First-principles data

Calculations on Ga1 W1 Zn2 in P4/mmm with PBEsol yield a volume of 14.1 Å^3/atom.
Calculations on Al1 Co1 Ir1 Ta1 in P4mm with PBEsol yield a volume of 13.5 Å^3/atom.
Calculations on Cu3 Hf2 Sc1 in P4/mmm with LDA yield a volume of 15.6 Å^3/atom.
Calculations on Nb8 Sn1 in Fmmm with r²SCAN+D3(BJ) yield a volume of 18.1 Å^3/atom.
Calculations on Ge1 O4 Si1 in Pnc2 with optB86b-vdW yield a volume of 8.6 Å^3/atom.
Calculations on InGa4P2Bi3 in R3m with r2SCAN yield a volume of 28.2 Å^3/atom.
With r²SCAN+rVV10, we obtain for F6 Ni1 Pt1 in R-3 (-1.5% (10-10) biaxial strain) a volume of 11.4 Å^3/atom. Experimentally, unstrained F6 Ni1 Pt1 (R-3) has a volume of 12.00 Å³/atom (diffraction).
Calculations on Ba1 Bi1 O6 Sb1 Sr1 in R3 with LC-ωPBE yield a volume of 15.0 Å^3/atom.
Calculations on Cl in I4/m with HSE06+D3 yield a volume of 36.1 Å^3/atom. Experiment gives Cl (Cmce) a volume of 27.53 Å³/atom (22 K, diffraction).
Calculations on Pd3 Ru1 Si8 in Pm-3m with AM05 yield a volume of 15.3 Å^3/atom.
Calculations on Ag3 Ti1 in P63/mmc with PBEsol yield a volume of 16.7 Å^3/atom.
Calculations on Ag2 Al3 Sr1 in P6/mmm with LAK yield a volume of 20.9 Å^3/atom.
Calculations on L10 MnRh with r²SCAN+rVV10 yield a volume of 13.7 Å^3/atom. In the lab, it shows a volume of 13.75 Å³/atom (diffraction).
With r²SCAN+D3(BJ)-ATM, we obtain for F4 Pd1 in Fdd2 (+0.8% (001) biaxial strain) a volume of 12.4 Å^3/atom. Experiment gives unstrained F4 Pd1 (Fdd2) a volume of 12.57 Å³/atom (diffraction).
Calculations on Ag2 Mn1 Se4 Sn1 in I-42m with r²SCAN+rVV10 yield a volume of 26.6 Å^3/atom.
Calculations on P2 Sn1 Zn1 in P-4m2 (P = 4 GPa) with r2SCAN yield a volume of 21.5 Å^3/atom.
Calculations on BaSiSe3 in C2/m with PBEsol yield a volume of 27.7 Å^3/atom.
Calculations on Pt2 Ru1 Zn3 Zr3 in P-62m with PET-OMAD-S (machine-learned potential) yield a volume of 16.6 Å^3/atom.
With r2SCAN, we obtain for Ni1 Te1 Zn1 in F-43m a volume of 17.6 Å^3/atom.
With SCAN+rVV10, we obtain for As1 Ga4 P3 in P3m1 (+1% (11-20) biaxial strain) a volume of 21.0 Å^3/atom.
Calculations on Cu1 In1 Ni2 in P4/mmm with r²SCAN+rVV10 yield a volume of 12.7 Å^3/atom.
With PET-MAD-S 1.6 (machine-learned potential), we obtain for ScSbV2O8 in P2 a volume of 19.1 Å^3/atom.
Calculations on O1 Pb2 Se1 in I-42d with HSE06 yield a volume of 29.3 Å^3/atom.
With PBEsol, we obtain for β-PbO2 a volume of 14.1 Å^3/atom. Measurements on it find a volume of 13.87 Å³/atom (diffraction).